Calculated properties

Within G0W0 with spin-orbit coupling, Ag₂CdSiS₄ (#31) is found to have a computed energy gap of 2.39 eV. In experiments on Ag2CdSiS4 (Pmn21), the band gap is 2.56 eV (powder, diffuse reflectance).
Within HSE06, In2GaP3 (I-4m2) is found to have a computed energy gap of 1.65 eV.